Calculated properties

TaS2, sheet, two layers, turned 180°, S over S by PBE+D3(BJ) => N(E) within ~0.2 eV of EF 0.744 states/eV per atom, bilayer E_bind per unit area 0.366 J/m^2
InGaSeS (#6), 1 + 1 superlattice by PBE (remark: doubtful: it includes the strain energy of another functional's geometry) => formation energy from the elements -0.47 eV/atom
PdNiGe2 (#26) by PBEsol => volume per atom 14.5 Å^3/atom
WRu2Co (#187) by MACE-MPA-0 (machine-learned potential) => formation energy from the elements 0.12 eV/atom
HfMoCN (P-3m1), 4 + 4 superlattice by PBE => calculated band gap 0.00 eV
Mn2NiCuBiSb (P-4m2), 2 + 2 superlattice by PBEsol => volumetric mass density 8.685 g/cm3, average nearest-neighbor distance 2.570 Å, unit-cell parameter a 4.232 Å, unit cell dimension c 12.02 Å, average nearest-neighbor distance around Sb (CN = 10) 2.813 Å, average nearest-neighbor distance around Bi (CN = 10) 2.859 Å
Al2Ga2SbAs3 (P3m1), 4 + 4 superlattice by r²SCAN => volume per atom 24.4 Å^3/atom
TaSiC2 (I-42d) by PET-OMAD-S (machine-learned potential) => elastic tensor component C44 82.39 GPa, highest phonon frequency at q = 0 for the cell used in the calculation 736.6 cm⁻¹
Ti6BSi2 (#189) by PBE => unit-cell parameter a 6.788 Å, unit cell dimension c 3.315 Å, volumetric mass density 4.446 g/cm3, average nearest-neighbor distance 2.503 Å, average nearest-neighbor distance around Ti (CN = 2) 2.487 Å [measured: a = 6.801, c = 3.338 Å (diffraction)]
WSeTe, sheet by rSCAN (remark: doubtful) => IP 5.50 eV
In2AlGaO6 (#146), 2 + 2 superlattice by r²SCAN+D3(BJ) (remark: doubtful: it includes the strain energy of another functional's geometry) => formation energy from the elements -2.29 eV/atom
MgCdZn2S3Te (#25), 2 + 2 superlattice by PBE+D3(BJ) (remark: doubtful: it includes the strain energy of another functional's geometry) => formation energy from the elements -0.80 eV/atom
C15 YIr2 by PBE (remark: doubtful: it includes the strain energy of another functional's geometry) => formation energy from the elements -0.77 eV/atom [measured: formation enthalpy -178.2 kJ/mol, or -0.6156 eV/atom (powder, direct synthesis calorimetry at 1473 K)]
Zr4C2SeS (P-6m2), 1 + 1 superlattice by LDA (VWN) => N(E) within ~0.4 eV of EF 0.246 states/eV per atom
ZnCdSeTe (#115), 4 + 4 superlattice by Stillinger-Weber (force field) => volume per atom 28.0 Å^3/atom
LaNi2Ge2 (I4/mmm) by PBE => unit-cell parameter a 4.216 Å, unit cell dimension c 9.925 Å, volumetric mass density 7.561 g/cm3, average nearest-neighbor distance 2.570 Å, average nearest-neighbor distance around Ni (CN = 4) 2.398 Å [measured: a = 4.186, c = 9.904 Å (ThCr2Si2-type body-centred tetragonal, 300 K, powder XRD)]